Calculated properties

## rhombohedral Bi2Se3 (R-3m), +3% biaxial strain in the (0001) plane
LDA results
volume: 28.0 Å³ per atom
experiment: unstrained Bi2Se3 (R-3m): volume = 28.38 Å³/atom (diffraction)

## PtNi$_2$Sn (Fm$\bar{3}$m)
SevenNet-l3i5 (machine-learned potential) results
volume: 14.1 Å³ per atom

## B2 TiPt (Pm-3m)
LDA results
volume: 15.1 Å³ per atom
experiment: volume = 16.26 Å³/atom (diffraction)

## ZrNb$_3$O$_8$ (C222)
PBEsol results
volume: 12.3 Å³ per atom

## CoZnTe$_2$ (P3m1), -1.5% biaxial strain parallel to (11$\bar{2}$0)
PBE results
volume: 26.6 Å³ per atom

## Ba$_3$SrCrO$_6$ (C2/c)
PBE+U results
volume: 16.9 Å³ per atom

## La$_2$Si$_2$O$_7$ (Fd$\bar{3}$m), uniaxial strain ε = -2.4% along [001]
PBEsol results
volume: 11.2 Å³ per atom
experiment: unstrained La2Si2O7 (P-1): volume = 13.17 Å³/atom (diffraction)

## Hg7SeSTe5 (Cm), -0.75% biaxial strain in the (001) plane
Stillinger-Weber (force field) results
volume: 31.2 Å³ per atom

## MnWCoNi (Fmmm)
LDA results
volume: 11.2 Å³ per atom

## CaPbZr$_2$O$_6$ (P4/mmm)
MACE-MPA-0 (machine-learned potential) results
volume: 14.6 Å³ per atom

## ordered Sn$_{0.25}$Si$_{0.75}$O$_2$ (Pmm2)
rigid-ion Morse (force field) results
volume: 9.2 Å³ per atom

## PtNi$_2$ (P2$_1$/m), ferromagnetic configuration
LDA results
volume: 11.8 Å³ per atom

## Al2AsSb (R3m), +1% biaxial strain in the (0001) plane
r²SCAN+rVV10 results
volume: 26.3 Å³ per atom

## LuLaIr$_6$B$_4$ (P6/mmm), uniaxial strain ε = +1.5% along [0001]
PBE results
volume: 13.9 Å³ per atom

## TiMoN2 (P4/mmm)
PBEsol results
volume: 9.6 Å³ per atom

## Mn$_2$Co$_4$GeSb (R$\bar{3}$m)
rVV10 results
volume: 12.9 Å³ per atom